Simulation summary

1. wolframite-type nickel molybdate: DFT-PBEsol (remark: not the ground state; without LO-TO splitting) ω_max(Γ) 786 1/cm [experiment: highest zone-centre phonon = 852 cm⁻¹ (polycrystal, 295 K, Raman spectroscopy)]
2. hexagonal niobium carbide (P-62m): TM volume per atom 12.0 Å³ per atom [experiment: NbC (Fm-3m): volume = 11.16 Å³/atom (diffraction)]